Within r²SCAN, BaP3 [C2/m] is found to have a volume of 25 A^3/atom.
Measurements on BaSi2O5 (C2/c) find a volume of 15.19 Å³/atom (diffraction). Within r²SCAN, monoclinic barium disilicate [C2/c, #15] is found to have a volume of 15 A^3/atom.
Within r²SCAN, cubic Cr<sub>4</sub>SiSe<sub>8</sub> [F-43m, #216] is found to have a volume of 22 A^3/atom.
Within r²SCAN+rVV10, monoclinic PdAgO<sub>2</sub> [P2/m, #10] is found to have a volume of 13 A^3/atom.
In the lab, CoSi2 (Fm-3m) shows a volume of 12.87 Å³/atom (diffraction). Within r²SCAN, fluorite-type cobalt disilicide [Fm-3m, #225] is found to have a volume of 13 A^3/atom.
cubic K<sub>3</sub>OBr [Pm-3m, #221] was studied in r²SCAN, where its volume equals 28 A^3/atom.
orthorhombic VTi<sub>2</sub>O<sub>4</sub> [Fdd2, #43] was studied in r²SCANh, where its volume equals 10 A^3/atom.
Within r²SCAN, rhombohedral ZrHfCN [R3m, #160] is found to have a volume of 12 A^3/atom.
monoclinic V<sub>3</sub>CaO<sub>8</sub> [C2/m, #12] was studied in r²SCAN+U, where its volume equals 13 A^3/atom.
Within r²SCAN+rVV10, Li4SrAs2 [R-3m] is found to have a volume of 19 A^3/atom.
Within r²SCAN, tetragonal TaZrN [P4/nmm, #129] is found to have a volume of 14 A^3/atom.
tetragonal TiCu<sub>4</sub>S<sub>4</sub> [I-42m, #121] was studied in r²SCAN+rVV10, where its volume equals 17 A^3/atom.
Within r²SCAN, orthorhombic NiMoSi [Pnma, #62] is found to have a volume of 13 A^3/atom.
As measured, Co3ScB2 (P6/mmm) has a volume of 10.27 Å³/atom (diffraction). hexagonal Co<sub>3</sub>ScB<sub>2</sub> [P6/mmm, #191] (NSP calculation) was studied in r²SCAN, where its volume equals 10 A^3/atom.
Within optB86b-vdW, trigonal GeSb<sub>4</sub>Se<sub>4</sub> [P-3m1, #164] is found to have a volume of 27 A^3/atom.
K2HgGeSe4 [I-42m] was studied in r²SCAN, where its volume equals 28 A^3/atom.
rhombohedral Pb<sub>4</sub>Ni<sub>3</sub>Y<sub>4</sub> [R3, #146] was studied in r²SCAN, where its volume equals 24 A^3/atom.
Within r²SCAN, Dy5Ni2Sb [I4/mcm] is found to have a volume of 24 A^3/atom.
As measured, BaGa4 (I4/mmm) has a volume of 22.48 Å³/atom (diffraction). Within r²SCAN, BaGa4 [I4/mmm] is found to have a volume of 22 A^3/atom.
Within r²SCAN, orthorhombic Sn<sub>2</sub>IrCa [Cmcm, #63] is found to have a volume of 22 A^3/atom.
γ2-Mn5Al8 [R3m] was studied in r²SCAN, where its volume equals 14 A^3/atom.
monoclinic IrSnTe [P2<sub>1</sub>/c, #14] was studied in r²SCAN, where its volume equals 23 A^3/atom.
Within r²SCAN+rVV10, tetragonal GaCdCuS<sub>3</sub> [I-42d, #122] is found to have a volume of 20 A^3/atom.
monoclinic Nb<sub>2</sub>Ti<sub>3</sub>Ni<sub>3</sub>Li<sub>4</sub>O<sub>16</sub> [Cm, #8] was studied in r²SCAN+U, where its volume equals 10 A^3/atom.